Calculations on tetragonal As3Cs2Mg4Na2Sb [I4mm, no. 107] (-2.4% biaxial strain in the (001) plane) with WC yield a volume of 29.2 Å3/atom.
Measurements on IrGa (Pm-3m) find a volume of 13.55 Å³/atom (diffraction). With DFT-r2SCAN, we obtain for IrGa [P63/mmc] a volume of 15.7 Å3/atom.
Calculations on Hf2ZrN [Cmmm] (+1.2% uniaxial strain along [010]) with MACE-MPA-0 (machine-learned potential) yield a volume of 17.7 Å3/atom.
Calculations on CsBaSrO6I [R3] with MACE-MPA-0 (machine-learned potential) yield a volume of 19.4 Å3/atom.